Formula	Symmetry	Case	Theory	Remark	Mean atomic volume [Å^3/atom]	measured
NaLiS	P4_2/mmc	-	SCAN+rVV10	-	19.4	-
Y6Ge3Se2S	C2/m	+1.5% biaxial strain in the (001) plane	LDA	-	23.1	-
Sr4PbO5	I4	-	HSE	-	17.3	-
TiAuGa2	P4/mmm	-	r²SCAN	-	15.9	-
CaWO4	P2/c	-	GGA-PBEsol	-	12.7	CaWO4 (I41/a): volume = 13.03 Å³/atom (diffraction)
BSiPN4	R3	+4.5% biaxial strain in the (10-10) plane	r2SCAN+D4	-	12.5	-
PbSnO3	C2/m	-	N12	-	14.9	PbSnO3 (Fd-3m): volume = 15.39 Å³/atom (diffraction)
BaAu2PbTe4	I222	-	LDA	doubtful: it relaxed to a cell whose proportions differ from the given one's by over 8%	31.1	-
Zn2TiSe2S2	Fmm2	-	PET-OMat-S (machine-learned potential)	-	24.2	-
Rb2AgIrF6	Fm-3m	-	GGA-PBEsol	-	16.5	-
BaSeS	Cmcm	-	vdW-DF3-opt1	-	29.4	-
YZr4O9	P1	external pressure of 7.5 GPa	PET-OMat-S (machine-learned potential)	-	12.0	-
rock-salt GaP	Fm-3m	-	GGA-PBEsol	-	16.5	GaP (F-43m): volume = 20.24 Å³/atom (diffraction)
ordered Mg0.2Hg0.4Cd0.4S	Imm2	-	r2SCAN-L	-	25.3	-
wurtzite CdO	-	+1% uniaxial deformation along [1-100]	vdW-DF	-	17.8	unstrained CdO (Fm-3m): volume = 12.94 Å³/atom (diffraction)
Ba3In2O6	I4/mmm	-2% (110) biaxial strain	GGA-PBEsol	-	16.6	unstrained Ba3In2O6 (I4/mmm): volume = 17.29 Å³/atom (diffraction)
SrRuTeO6	P312	at 20 GPa	TPSSh	-	12.2	-
NaBrF2	P6_3/mmc	-0.5% uniaxial deformation along [0001]	BEEF-vdW	-	19.5	-
Sr2RuInO6	Fm-3m	-	HSE	not the ground state	13.1	-
Mg2ZnN2	I4/mmm	-1.2% (100) biaxial strain	GGA-PBEsol	-	11.6	-
AlInSi2S6	Cm	+2.4% uniaxial strain along [100]	MACE-MPA-0+D3(BJ) (machine-learned potential)	-	21.2	-
LaO2	Fm-3m	-	r²SCAN	-	15.7	-
BeSiB	F-43m	-	vdW-DF2	-	10.2	-
Sn2Ge9Si	P3m1	-	HISS	-	24.1	-